germanium(IV) selenide (GeSe2) (P-3m1) / optB88-vdW / average volume per atom: 24 Å3/atom
AlTaO4 (Cmc21) / MACE-MPA-0 (machine-learned potential) / average volume per atom: 12 Å3/atom; vs observed: AlTaO4 (C2/m): volume 11.73 Å³/atom (diffraction)
ordered CaTe0.25Se0.75 (Pm-3m) / PET-OMat-S (machine-learned potential) / average volume per atom: 28 Å3/atom
Fe3PtPdNi (Amm2) / EAM (force field) / average volume per atom: 12 Å3/atom
ceria (ceric oxide) / SevenNet-0 (machine-learned potential) / average volume per atom: 14 Å3/atom; vs observed: volume 13.19 Å³/atom (295 K, diffraction)
S (Cmmm) / LDA / average volume per atom: 16 Å3/atom; vs observed: S (Fddd): volume 25.76 Å³/atom (298 K, diffraction)
gallium orthotantalate (GaTaO4) (I-4m2) / r2SCAN / average volume per atom: 12 Å3/atom
NiAs-type nickel monotelluride (P63/mmc) / PBEsol / average volume per atom: 18 Å3/atom; vs observed: volume 18.15 Å³/atom (diffraction)
ordered ZnSe0.5Te0.25S0.25 (I-42m) / PET-OMAD-S (machine-learned potential) / average volume per atom: 23 Å3/atom
Ru2Si (Pnma) / PBEsol / average volume per atom: 13 Å3/atom
C3Si7 (Imm2) / GFN1-xTB (tight binding) (remark: doubtful: it relaxed to a cell whose proportions differ from the given one's by over 8%) / average volume per atom: 15 Å3/atom
WSiC2 (P3m1) / r2SCAN+rVV10 / average volume per atom: 11 Å3/atom
ordered Sn0.3Ge0.4Si0.3 (Cm) / GFN1-xTB (tight binding) / average volume per atom: 26 Å3/atom
Ba3EuO4 (Pm-3m) / MACE-MPA-0 (machine-learned potential) / average volume per atom: 21 Å3/atom
CaI2 (Pnnm) / r2SCAN / average volume per atom: 42 Å3/atom
epsilon-cobalt monosilicide / vdW-DF-cx / average volume per atom: 11 Å3/atom
Sc3InN4 (C2/m) / PBEsol / average volume per atom: 12 Å3/atom
Al3GaBAs5 (R3m) / PBE / average volume per atom: 22 Å3/atom
TiPd2Zn (P4/mmm) / PBEsol / average volume per atom: 15 Å3/atom
HfZr2Si3O12 (P2) / SevenNet-0 (machine-learned potential) / average volume per atom: 16 Å3/atom
Pb2HfNbO6 (P4/mmm) / PBE / average volume per atom: 14 Å3/atom
niobium(II) oxide (NbO) (Pm-3m) / LDA / average volume per atom: 12 Å3/atom; vs observed: volume 12.44 Å³/atom (diffraction)
TiNb2MnP2 (Pmn21) / PBEsol / average volume per atom: 14 Å3/atom
Nb2RuPt (P4/mmm) / PET-OMat-S (machine-learned potential) / average volume per atom: 16 Å3/atom
Mg2Mn3O8 (C2/m) / PBEsol / average volume per atom: 10 Å3/atom
ordered In0.25Ga0.25Al0.5N (Pm) / LDA / average volume per atom: 12 Å3/atom
Li2HCl (R-3m) / r2SCAN / average volume per atom: 13 Å3/atom
WHf2TiO8 (C222) / PBEsol / average volume per atom: 13 Å3/atom
WCr2Si6 (C222) / SevenNet-0 (machine-learned potential) / average volume per atom: 13 Å3/atom
LiBaBi (P-62m) / PBE / average volume per atom: 34 Å3/atom
aluminium tetraoxycarbide (Al4CO4) (Cmc21) / PBEsol / average volume per atom: 12 Å3/atom; vs observed: volume 12.46 Å³/atom (diffraction)
magnesium ditantalate (MgTa2O6) (Pmn21) / PET-MAD-S 1.6+D3(BJ) (machine-learned potential) / average volume per atom: 12 Å3/atom; vs observed: MgTa2O6 (P42/mnm): volume 11.38 Å³/atom (diffraction)